Computed values

Within r²SCAN, G-phase Sc6Co16Si7 is found to have a shear modulus of 96 GPa and a Young's modulus of 241 GPa. TbPdTl (No. 189) was studied in r²SCAN, where its shear modulus equals 30 GPa and its Young's modulus equals 82 GPa. tetragonal Mo2B (I4/mcm) was studied in r²SCAN, where its shear modulus equals 157 GPa and its Young's modulus equals 402 GPa. BaNb2O5 (No. 65) was studied in r²SCAN, where its shear modulus equals 101 GPa and its Young's modulus equals 259 GPa. Within r²SCAN, Na12V4O15(O2) (No. 1) is found to have a shear modulus of 17 GPa and a Young's modulus of 45 GPa. Within r²SCAN, Na2NiGa6Al20O41 (C2/m) is found to have a shear modulus of 96 GPa and a Young's modulus of 244 GPa. KCa2Ta3O10 (No. 11) was studied in r²SCAN, where its shear modulus equals 50 GPa and its Young's modulus equals 127 GPa. Within r²SCAN+rVV10, Li4Ba2SrBi4 (Immm) is found to have a shear modulus of 26 GPa and a Young's modulus of 62 GPa. KTa30W4Sb4 (P4/mmm) was studied in r²SCAN+rVV10, where its shear modulus equals 43 GPa and its Young's modulus equals 113 GPa. LiNb6Sb4Te10 (No. 217) was studied in r²SCAN, where its shear modulus equals 63 GPa and its Young's modulus equals 155 GPa. Within r²SCAN, Ti3AlSnB3 (No. 187) is found to have a shear modulus of 125 GPa and a Young's modulus of 293 GPa. LiPO3NH3 (No. 146) was studied in r²SCAN, where its shear modulus equals 20 GPa and its Young's modulus equals 49 GPa. Within r²SCAN, Fe3Co4Zn (No. 141) is found to have a shear modulus of 108 GPa and a Young's modulus of 272 GPa. ordered Mg0.5Hg0.5SiP2 (No. 82) was studied in r²SCAN, where its shear modulus equals 41 GPa and its Young's modulus equals 106 GPa. Y3AlO6 (No. 148) was studied in r²SCAN, where its shear modulus equals 71 GPa and its Young's modulus equals 185 GPa. Co3O4 (No. 12) was studied in r²SCAN+U+rVV10, where its shear modulus equals 47 GPa and its Young's modulus equals 130 GPa. Measurements on Co3O4 (Fd-3m) find a shear modulus of 83.7 GPa (polycrystal, 295 K, resonant ultrasound spectroscopy) and a Young's modulus of 219 GPa (polycrystal, 295 K, resonant ultrasound spectroscopy). Within r²SCAN, BaTa2O6 (P4/mmm) is found to have a shear modulus of 97 GPa and a Young's modulus of 254 GPa. Within r²SCAN, Zn17Zr18N36 (P3m1) is found to have a shear modulus of 80 GPa and a Young's modulus of 209 GPa. Within r²SCAN, VCoRuGa (No. 216) is found to have a shear modulus of 83 GPa and a Young's modulus of 222 GPa. Within r²SCAN, cubic perovskite RbPaO3 is found to have a shear modulus of 71 GPa and a Young's modulus of 183 GPa. Sc3CO2 (No. 15) was studied in r²SCAN, where its shear modulus equals 138 GPa and its Young's modulus equals 330 GPa. Within r²SCAN, Cs2Rh3Se4 (Fmmm) is found to have a shear modulus of 12 GPa and a Young's modulus of 30 GPa. Within r²SCAN+rVV10, K3AsO3 (No. 198) is found to have a shear modulus of 7 GPa and a Young's modulus of 20 GPa. Within r²SCAN, DyPaO4 (No. 166) is found to have a shear modulus of 97 GPa and a Young's modulus of 251 GPa.